1. FeCoNi<sub>2</sub> in Pmm2, #25, uniaxial strain ∥ [001]: +1%: PBE a-axis length 2.506 Å, unit-cell edge length b 3.492 Å, c-axis length 5.127 Å, density 8.593 g/cm3, average distance from each atom to its closest neighbor 2.485 Å, shortest Ni–neighbor distance in the first coordination shell 2.470 Å
2. HfTaNb<sub>2</sub>C<sub>4</sub> in P-6m2, #187, uniaxial strain ∥ [0001]: -1.5%: PBE a-axis length 3.753 Å, c-axis length 8.821 Å, density 9.157 g/cm3, average distance from each atom to its closest neighbor 2.167 Å, shortest Ta–neighbor distance in the first coordination shell 2.167 Å, distance from tantalum to the furthest atom in its first coordination sphere 2.180 Å
3. HfMoO<sub>5</sub> in C2/m, #12, uniaxial strain ∥ [100]: -1.6%: PBEsol a-axis length 7.586 Å, average distance from each atom to its closest neighbor 1.866 Å
4. HoY<sub>2</sub>Co<sub>9</sub>Al<sub>6</sub> in P6/mmm, #191: PBE a-axis length 8.967 Å, c-axis length 3.825 Å
5. MgSnPbBr<sub>6</sub> in P312, #149, under 2 GPa: PBEsol a-axis length 7.027 Å, c-axis length 6.208 Å, density 5.190 g/cm3, average distance from each atom to its closest neighbor 2.710 Å, shortest Pb–neighbor distance in the first coordination shell 2.963 Å, distance from lead to the furthest atom in its first coordination sphere 2.963 Å
6. Cu<sub>3</sub>VSe<sub>2</sub>S<sub>2</sub> in Cmm2, #35: r²SCAN a-axis length 7.618 Å, unit-cell edge length b 7.889 Å, c-axis length 5.476 Å, density 4.679 g/cm3, average distance from each atom to its closest neighbor 2.267 Å, shortest Se–neighbor distance in the first coordination shell 2.342 Å
7. Ba<sub>2</sub>BiTaO<sub>6</sub> in Pmm2, #25, uniaxial strain ∥ [001]: +1%: PBE a-axis length 4.068 Å, unit-cell edge length b 8.014 Å, c-axis length 5.628 Å, density 6.885 g/cm3, average distance from each atom to its closest neighbor 2.138 Å, shortest Bi–neighbor distance in the first coordination shell 2.207 Å
8. LiAlO2 in P41212, +1.6% biaxial strain in the (001) plane: PBEsol a-axis length 5.256 Å, c-axis length 6.186 Å, density 2.562 g/cm3, average distance from each atom to its closest neighbor 1.813 Å, shortest Li–neighbor distance in the first coordination shell 1.949 Å, distance from lithium to the furthest atom in its first coordination sphere 2.067 Å; vs measured: unstrained LiAlO2 (γ, P41212): a = 5.169, c = 6.267 Å, density = 2.605 g/cm³
9. Y<sub>3</sub>Sc<sub>2</sub>InN<sub>6</sub> in Cm, #8: PBEsol a-axis length 17.13 Å, unit-cell edge length b 3.333 Å, c-axis length 5.782 Å, density 5.917 g/cm3, average distance from each atom to its closest neighbor 2.301 Å, conventional unit-cell parameter β 109.2 degrees
10. VNbO<sub>5</sub> in Pm, #6, +1.6% equibiaxial strain in (001): PBEsol a-axis length 3.837 Å, unit-cell edge length b 3.671 Å, c-axis length 6.442 Å, density 4.210 g/cm3, average distance from each atom to its closest neighbor 1.814 Å, shortest Nb–neighbor distance in the first coordination shell 1.884 Å
11. Cd7S3Se2Te2 in Imm2, -1% biaxial strain in the (010) plane: PBE a-axis length 4.343 Å, unit-cell edge length b 31.09 Å, c-axis length 6.112 Å, density 5.217 g/cm3, average distance from each atom to its closest neighbor 2.633 Å, shortest S–neighbor distance in the first coordination shell 2.568 Å
12. KZnP in P6<sub>3</sub>/mmc, #194, -1% equibiaxial strain in (0001): PBE a-axis length 4.053 Å, c-axis length 10.27 Å, density 3.079 g/cm3, average distance from each atom to its closest neighbor 2.718 Å, shortest K–neighbor distance in the first coordination shell 3.474 Å, distance from potassium to the furthest atom in its first coordination sphere 3.474 Å; vs measured: unstrained KZnP (P63/mmc): a = 4.09, c = 10.14 Å (diffraction)
13. K<sub>3</sub>GaSe<sub>3</sub> in P2<sub>1</sub>/c, #14, -1.5% equibiaxial strain in (010): PBE a-axis length 8.070 Å, unit-cell edge length b 13.61 Å, c-axis length 10.40 Å, density 3.117 g/cm3, average distance from each atom to its closest neighbor 2.796 Å, shortest K–neighbor distance in the first coordination shell 3.233 Å
14. In<sub>3</sub>AlSb<sub>2</sub>As<sub>2</sub> in C2, #5, +1.6% equibiaxial strain in (100): r²SCAN a-axis length 13.70 Å, unit-cell edge length b 6.336 Å, c-axis length 6.327 Å, density 5.195 g/cm3, average distance from each atom to its closest neighbor 2.609 Å, shortest In–neighbor distance in the first coordination shell 2.667 Å
15. Ti<sub>2</sub>TaC<sub>2</sub>Si in P6<sub>3</sub>mc, #186, +2.25% equibiaxial strain in (0001): PBE a-axis length 3.162 Å, c-axis length 17.50 Å, density 7.203 g/cm3, average distance from each atom to its closest neighbor 2.249 Å, shortest Ti–neighbor distance in the first coordination shell 2.127 Å, distance from titanium to the furthest atom in its first coordination sphere 2.223 Å
16. InGa<sub>3</sub>O<sub>6</sub> in Cm, #8, uniaxial strain ∥ [100]: -3%: PBE a-axis length 12.42 Å, unit-cell edge length b 3.205 Å, c-axis length 6.066 Å, density 5.927 g/cm3, average distance from each atom to its closest neighbor 1.905 Å, shortest O–neighbor distance in the first coordination shell 1.845 Å